First-principles data

Compound; Space group; Case; Theory; Remark; Result; observed
CuPdLa2Ge2; #187; at 6 GPa; PBEsol; -; mean density of states in a window of roughly ±0.2 eV centred on EF 0.722 states/eV per atom; -
Hf2MoIn; P4/mmm; -; rSCAN; -; "mean density of states in a window of roughly ±0.2 eV centred on EF 0.508 states/eV per atom; average Fermi velocity 4.468 10⁵ m/s"; -
In3Pd2; #164; +2.4% uniaxial deformation along [0001], cell otherwise fixed; LDA; -; mean density of states in a window of roughly ±0.2 eV centred on EF 0.313 states/eV per atom; -
tungsten diboride; #166; -; PBEsol; -; "mean density of states in a window of roughly ±0.2 eV centred on EF 0.123 states/eV per atom; isotropic shear modulus μ (Hill approximation) 249.0 GPa; aggregate Young's modulus Y (VRH) 595.0 GPa; c11 570.8 GPa; c12 189.3 GPa; c13 129.1 GPa"; -
InTaTiC; #186; in the TiVInC lattice; HSE06; -; mean density of states in a window of roughly ±0.2 eV centred on EF 0.248 states/eV per atom; -
LaAg2Al2; I4/mmm; on the lattice of LaAg2Sn2; r2SCAN+SOC; -; mean density of states in a window of roughly ±0.2 eV centred on EF 0.790 states/eV per atom; -
Mo2ZrC; #65; in the ZrTa2C lattice; LDA; -; "mean density of states in a window of roughly ±0.2 eV centred on EF 0.977 states/eV per atom; average Fermi velocity 3.034 10⁵ m/s"; -
ZnPd4La; #65; (100) in-plane biaxial strain of -3%; r2SCAN; -; "mean density of states in a window of roughly ±0.2 eV centred on EF 0.317 states/eV per atom; E(ε) − E(0) 21.92 meV/atom; average in-plane normal stress (+ tensile, − compressive) -6.595 GPa"; -
SnNi; #194; -; SCAN; -; "mean density of states in a window of roughly ±0.2 eV centred on EF 0.481 states/eV per atom; average Fermi velocity 7.505 10⁵ m/s"; -
Al2Ni3ZnTi2; #115; -; HSE06; -; mean density of states in a window of roughly ±0.2 eV centred on EF 0.382 states/eV per atom; -
γ′-Ni3Al; Pm-3m; +1% uniaxial strain along [001]; vdW-DF2; -; "mean density of states in a window of roughly ±0.2 eV centred on EF 0.958 states/eV per atom; average Fermi velocity 2.309 10⁵ m/s; spin polarisation near the Fermi level -44.62 %; largest on-site spin moment 0.248 μ_B; E(ε) − E(0) 0.365 meV/atom; stress along the uniaxial loading direction (positive for tension) 1.048 GPa"; unstrained Ni3Al (cubic Cu3Au type (L1_2), Pm-3m): ordered moment 0.075 μB (for Ni, magnetisation)
BaZnIn3; I4mm; -; HSE06; -; mean density of states in a window of roughly ±0.2 eV centred on EF 0.288 states/eV per atom; -
Bi2SnIn2; #12; ε_biax = +1% in the (100) plane, all other strains zero; HSE06; doubtful; mean density of states in a window of roughly ±0.2 eV centred on EF 0.390 states/eV per atom; -
CdSn4S3Se2; #107; -; vdW-DF-cx; -; mean density of states in a window of roughly ±0.2 eV centred on EF 0.047 states/eV per atom; -
GaNi2In; #123; -; HSE06; -; "mean density of states in a window of roughly ±0.2 eV centred on EF 0.298 states/eV per atom; average Fermi velocity 8.793 10⁵ m/s; isotropic shear modulus μ (Hill approximation) 54.81 GPa; aggregate Young's modulus Y (VRH) 146.1 GPa; c11 196.1 GPa; c12 127.3 GPa"; -
AgCuZrMg; #216; -; TPSS; -; "mean density of states in a window of roughly ±0.2 eV centred on EF 0.482 states/eV per atom; average Fermi velocity 4.581 10⁵ m/s"; -
CoFeSrSi2; #119; (001) in-plane biaxial strain of +0.75%; PBEsol; -; "mean density of states in a window of roughly ±0.2 eV centred on EF 0.601 states/eV per atom; E(ε) − E(0) 1.323 meV/atom; average in-plane normal stress (+ tensile, − compressive) 1.790 GPa"; -
V5Fe; Cmmm; -; LDA; -; mean density of states in a window of roughly ±0.2 eV centred on EF 0.962 states/eV per atom; -
Ti2Al3; Fdd2; -; HISS+SOC; -; mean density of states in a window of roughly ±0.2 eV centred on EF 0.350 states/eV per atom; -
Ta2CrFe; Fm-3m; +3% biaxial strain in the (001) plane, other dimensions held; r2SCAN+rVV10; -; "mean density of states in a window of roughly ±0.2 eV centred on EF 0.301 states/eV per atom; average Fermi velocity 3.671 10⁵ m/s; E(ε) − E(0) 45.65 meV/atom; average in-plane normal stress (+ tensile, − compressive) 16.08 GPa"; -
Ga4BaSi3; #123; -; AM05; -; mean density of states in a window of roughly ±0.2 eV centred on EF 0.324 states/eV per atom; -
NiV2; #69; (010) in-plane biaxial strain of +1%; r2SCAN; -; "mean density of states in a window of roughly ±0.2 eV centred on EF 0.984 states/eV per atom; average Fermi velocity 3.417 10⁵ m/s; E(ε) − E(0) 2.107 meV/atom; average in-plane normal stress (+ tensile, − compressive) 2.547 GPa"; -
RhVTi2; #123; -; rSCAN; -; "mean density of states in a window of roughly ±0.2 eV centred on EF 0.954 states/eV per atom; average Fermi velocity 3.441 10⁵ m/s"; -
GaLaCa2N; #123; -; r2SCAN+SOC; -; mean density of states in a window of roughly ±0.2 eV centred on EF 0.971 states/eV per atom; -